DFT results

When Ag3Au3CuIn5 (P3m1, trigonal) is calculated with PET-OMat-S (machine-learned potential), the bulk modulus B is 62 GPa.

When Cl6GeSr (R-3m, rhombohedral) is calculated with HSE06 (remark: doubtful: it relaxed to a cell whose proportions differ from the given one's by over 8%), the ΔHf is -1.44 eV atom⁻¹.

When Sc6SnGeS4 (C2/m) (+2% uniaxial strain along [010], other dimensions held) is calculated with r2SCAN, the average nearest-neighbor distance is 2.657 angstrom, the minimum distance from Ge to its nearest neighbors is 2.724 angstrom and the maximum distance from Ge to its first-shell neighbors is 2.750 angstrom.

We ran r2SCAN on CrB-type BNb and found that its lattice parameter along the a axis is 3.296 angstrom, its lattice constant b is 8.743 angstrom, its c lattice constant is 3.166 angstrom, its crystal density is 7.549 g/cm^3, its average nearest-neighbor distance is 2.146 angstrom and its minimum distance from B to its nearest neighbors is 1.883 angstrom. Measurements on BNb (Cmcm) find a = 3.297, b = 8.722, c = 3.165 Å (on the paper's own axes) and a density of 7.6 g/cm³ (orthorhombic, theoretical density).

We ran PET-OMat-S+D3(BJ) (machine-learned potential) on As3ScSe4Te2 (Cm, monoclinic) and found that its cell volume per atom is 24.9 Å^3/atom.

When ZrAg3 (Pm-3m) (on the lattice of VAg3) is calculated with r2SCAN+SOC, the calculated Eg is 0.00 eV.

When C10H4N4S4 (P21/c, monoclinic) is calculated with HSE06+D3, the electron effective mass is 3.83 m₀.

When Cd2Hg4Se3S3 (P1) (+1% biaxial strain in the (010) plane) is calculated with r2SCAN, the cell volume per atom is 27.9 Å^3/atom.

We ran PET-MAD-S 1.6 (machine-learned potential) on H4SrTi (R-3m, rhombohedral) (at p = 4 GPa) and found that its lowest zone-center optical phonon frequency (negative if imaginary) is 149.6 cm-1.

When Lu3O8 (P-62m, hexagonal) (lattice parameters set to U3O8 values) is calculated with PBEsol+SOC, the electronic DOS in a window of about ±0.4 eV centered on the Fermi energy is 1.653 states/eV per atom.

When AgFe3Ti8 (P4/mmm, tetragonal) is calculated with LDA, the cell volume per atom is 13.9 Å^3/atom.

We ran MACE-MPA-0 (machine-learned potential) on CoHfIrZr (F-43m, cubic) (remark: not the ground state) and found that its ΔHf is -0.62 eV atom⁻¹.

We ran MACE-MPA-0 (machine-learned potential) on AlFeGa (Pmmm, orthorhombic) (remark: without LO-TO splitting) and found that its highest optical phonon frequency at Γ is 325 cm-1.

We ran rev-vdW-DF2 on VOBr2 (Immm) (spins alternating (110) planes) and found that its magnetization M is 0.00 μB/atom.

When Mo4Nb2Ti3 (P-3m1, trigonal) is calculated with r2SCAN, the electronic DOS in a window of about ±0.2 eV centered on the Fermi energy is 1.023 states/eV per atom.

We ran r2SCAN on BHfZr (P21/m, monoclinic) (P21/m ordering, 64% unlike pairs) and found that its electronic DOS in a window of about ±0.4 eV centered on the Fermi energy is 0.570 states/eV per atom and its energy difference ΔE with respect to the P2/m ordered configuration is 1.384 meV per atom.